cubic magnesium peroxide (+0.5% biaxial strain in the (110) plane) was studied in LDA, where its static dielectric constant ε_0 equals 6.2. Within PBE, CaC2-type strontium carbide is found to have a static dielectric constant ε_0 of 10.2. B₂NP (P3m1, #156) (+2% uniaxial strain along [0001]) was studied in PET-OMat-S (machine-learned potential) (remark: without LO-TO splitting), where its highest-frequency Γ mode without LO–TO splitting equals 888 cm-1. wurtzite gallium nitride (P6₃mc, #186) (-0.5% uniaxial strain along [11-20]) was studied in Stillinger-Weber (force field), where its V/N equals 11.5 Å³/atom. Experimentally, unstrained GaN (P63mc) has a volume of 11.52 Å³/atom (diffraction). Within PBEsol, ZrO2 (P42/nmc) is found to have a V/N of 11.1 Å³/atom. As measured, it has a volume of 11.13 Å³/atom (diffraction). IrWO₆ (P4/mmm, #123) was studied in r²SCAN, where its near-Fermi-level density of states (DOS, window half-width ≈ 0.2 eV) equals 0.387 states/eV per atom. ZnPdSc (Cmcm, #63) was studied in PBEsol, where its cell parameter a equals 4.261 Å, its unit-cell parameter b equals 9.009 Å, its c lattice constant equals 5.213 Å, its density equals 7.195 g/cm^3 and its ⟨d_NN⟩ equals 2.662 Å. In experiments on it, a = 4.295, b = 9.077, c = 5.279 Å (single crystal, single-crystal X-ray diffraction, on the paper's own axes). epsilon-tantalum nitride (P-62m, #189) was studied in PBE, where its V/N equals 11.5 Å³/atom. As measured, it has a volume of 11.34 Å³/atom (diffraction). NbW2Al6 (C222) was studied in PBE, where its near-Fermi-level density of states (DOS, window half-width ≈ 0.2 eV) equals 0.761 states/eV per atom. Al₅Nb (P6₃22, #182) (+0.8% uniaxial strain along [0001]) was studied in PBE, where its cell parameter a equals 4.993 Å, its c lattice constant equals 9.123 Å, its density equals 3.841 g/cm^3, its ⟨d_NN⟩ equals 2.822 Å, its minimum distance from Al to its nearest neighbors equals 2.821 Å and its maximum first-shell Al–neighbour separation r_max equals 2.895 Å. Zn₄PbSeTe₄ (R3m, #160) was studied in LDA (remark: doubtful: the gap is so narrow that the bands may be inverted), where its electron effective mass equals 0.58 m_0. Within HSE03, Be₂BVO₆ (R3, #146) is found to have a calculated direct band gap of 4.260 eV. Within PBEsol, Na5Cl4Br (R-3m) (-2.25% biaxial strain in the (0001) plane) is found to have a V/N of 22.1 Å³/atom. Within MACE-MPA-0 (machine-learned potential), Zn₆Cd₂S₅Se₃ (P3m1, #156) (+1% biaxial strain in the (11-20) plane) is found to have a V/N of 23.2 Å³/atom. Within r²SCAN, Fe2Co2N (P4/mmm) is found to have a near-Fermi-level density of states (DOS, window half-width ≈ 0.2 eV) of 0.703 states/eV per atom, a degree of spin polarisation around E_F of -70.74 % and a largest single-site spin moment (m_max) of 2.760 μB. Pt2SSeTe2 (Pm) (+2% biaxial strain in the (001) plane) was studied in LDA, where its calculated bandgap equals 0.00 eV. TiHf₂C₃ (P-3m1, #164) was studied in PET-MAD-S 1.6 (machine-learned potential) (remark: without LO-TO splitting), where its highest-frequency Γ mode without LO–TO splitting equals 680 cm-1. Within LDA (VWN), Bi₂Pt₈Te (P4/mmm, #123) (at 3 GPa) is found to have a near-Fermi-level density of states (DOS, window half-width ≈ 0.4 eV) of 0.424 states/eV per atom. AuZnGe₂ (Pmn2₁, #31) was studied in PBE, where its density equals 8.964 g/cm^3, its ⟨d_NN⟩ equals 2.667 Å, its cell parameter a equals 4.015 Å, its unit-cell parameter b equals 6.465 Å, its c lattice constant equals 5.818 Å and its mean bond length between the Zn site and its 10 nearest neighbours equals 2.896 Å. Hf₂PbSrO₆ (P4/mmm, #123) was studied in PBEsol (remark: doubtful), where its electron effective mass equals 0.46 m_0. Within EAM (force field), NiCoFe₂ (Pmmm, #47) (+0.5% uniaxial strain along [010]) is found to have a V/N of 11.4 Å³/atom. A two-dimensional (2D) nanosheet of MoW₂Te₆ was studied in LDA, where its calculated direct band gap equals 1.173 eV. HfTi3Si4 (Pm) was studied in LDA, where its enthalpy of formation equals -0.86 eV/atom. Within HSE06, TiV3O8 (Pmm2) is found to have a magnetic moment per atom of 0.25 Bohr magnetons per atom.